Calculated properties

| Compound | Space group | System | Method | Remark | Result | experiment |
|---|---|---|---|---|---|---|
| rock-salt CaO | Fm-3m | -3% biaxial strain in the (111) plane, other dimensions held | rigid-ion Morse (force field) | - | strain-induced change in total energy 22.50 meV/atom; direction-averaged in-plane stress σ<sub>ip</sub> (positive for tension) -9.505 GPa | - |
| Sr<sub>2</sub>BeAs<sub>2</sub> | Cmc2<sub>1</sub>, #36 | - | PBEsol | - | ΔH<sub>f</sub> -0.89 eV/atom | - |
| Ca<sub>2</sub>La<sub>2</sub>Al<sub>3</sub>GaSi<sub>4</sub> | Cm, #8 | - | PET-OMAD-S (machine-learned potential) | - | G<sub>VRH</sub> 36.68 GPa; isotropic Young's modulus in the Voigt–Reuss–Hill (VRH) scheme 91.59 GPa; highest Γ-point phonon frequency of the simulation cell 433.6 cm⁻¹; mixing energy relative to CaLaAl<sub>2</sub>Si<sub>2</sub> and CaLaGa<sub>2</sub>Si<sub>2</sub> in the P-3m1 structure -3.701 meV/atom; Poisson's ratio (Voigt–Reuss–Hill average) 0.249; polycrystalline longitudinal sound velocity 5.284 km/s | - |
| TiAs | P6<sub>3</sub>/mmc, #194 | under 5 GPa pressure | LAK | - | near-Fermi-level density of states (DOS, window half-width ≈ 0.2 eV) 0.427 states/eV per atom | - |
| NbTaV | Imma, #74 | [100], [001] shear strain component = +1.5% | PBEsol | without LO-TO splitting | highest-frequency Γ mode without LO–TO splitting 342 cm⁻¹ | - |
| TiWVC<sub>3</sub> | P3m1, #156 | (10-10) in-plane biaxial strain of +1% | HSE12s | - | atomic volume 9.7 Å^3/atom | - |
| RbCdSbBr2Cl4 | C2 | - | r2SCAN | - | ε<sub>∞</sub> (isotropic average) 3.149; orientationally averaged refractive index in the long-wavelength limit 1.774 | - |
| Ca2SrHf2O7 | I4/mmm | - | r2SCAN | - | atomic volume 14.1 Å^3/atom | - |
| Li<sub>3</sub>SbS<sub>4</sub> | P-43m, #215 | - | LDA+SOC | - | computed bandgap energy 1.09 eV | - |
| 3R-WS<sub>2</sub> | - | [11-20], [0001] shear strain component = +6.75% | GFN1-xTB (tight binding) | doubtful: it relaxed to a cell whose proportions differ from the given one's by over 8%; without LO-TO splitting | highest-frequency Γ mode without LO–TO splitting 445 cm⁻¹ | unstrained WS2 (P63/mmc): highest zone-centre phonon 438.3 cm⁻¹ (powder, 300 K, infrared reflectance) |
| Rh2LiSi2 | P4/mbm | on the lattice of Rh2PdSi2 | r2SCAN+rVV10 | - | near-Fermi-level density of states (DOS, window half-width ≈ 0.2 eV) 0.215 states/eV per atom | - |
| Au2InPdSb2 | R3m | - | rev-vdW-DF2 | doubtful: it includes the strain energy of another functional's geometry | ΔH<sub>f</sub> 0.03 eV/atom | - |
| ordered Sc<sub>0.5</sub>In<sub>0.5</sub>N | Pmmn, #59 | - | PET-OMAD-S (machine-learned potential) | - | lowest optical phonon frequency at Γ (imaginary shown as negative) 115.4 cm⁻¹; average κ<sub>L</sub> at room temperature 10.31 W m⁻¹ K⁻¹; orientation-averaged phonon thermal conductivity at room temperature for isotopically pure material 10.32 W m⁻¹ K⁻¹ | - |
| Mg<sub>3</sub>Pt<sub>2</sub>Ag | P4/mmm, #123 | - | r2SCAN+rVV10 | - | near-Fermi-level density of states (DOS, window half-width ≈ 0.2 eV) 0.247 states/eV per atom | - |
| TiMoAl<sub>2</sub> | Imm2, #44 | - | WC | doubtful: it includes the strain energy of another functional's geometry | ΔH<sub>f</sub> -0.26 eV/atom | - |
| LiCu2BiS4 | I-42m | -1.5% biaxial strain in the (001) plane | PBEsol | - | lowest optical phonon frequency at Γ (imaginary shown as negative) 66.77 cm⁻¹ | - |
| Cd<sub>5</sub>SSe<sub>3</sub>Te | R3m, #160 | -1.2% [11-20] uniaxial strain | PBE0+SOC | - | atomic volume 29.2 Å^3/atom | - |
| Ag<sub>2</sub>ZnSiS<sub>2</sub>Se<sub>2</sub> | Fmm2, #42 | - | rVV10 | - | computed direct band gap 0.563 eV | - |
| Cs<sub>2</sub>MgI<sub>3</sub>Cl | Immm, #71 | - | PBEsol | - | K<sub>0</sub> 16 GPa | - |
| Sc3RuGa3Ge2 | P-62m | - | SevenNet-0 (machine-learned potential) | - | lowest optical phonon frequency at Γ (imaginary shown as negative) 78.91 cm⁻¹ | - |
| InGa<sub>6</sub>P<sub>4</sub>Sb<sub>3</sub> | Cm, #8 | - | HSE06 | - | computed bandgap energy 0.76 eV | - |
| Ba<sub>2</sub>MnTeO<sub>6</sub> | Fm-3m, #225 | - | MACE-MPA-0 (machine-learned potential) | not the ground state | lowest optical phonon frequency at Γ (imaginary shown as negative) 103.2 cm⁻¹ | - |
| CdNbPt2 | P4/mmm | - | optB88-vdW | doubtful | average v<sub>F</sub> 5.934 10⁵ m/s | - |
| Ga<sub>2</sub>Al<sub>2</sub>N<sub>3</sub>P | Cmm2, #35 | (001) in-plane biaxial strain of +1.5%, no out-of-plane cell relaxation | TPSSh | - | computed direct band gap 0.738 eV | - |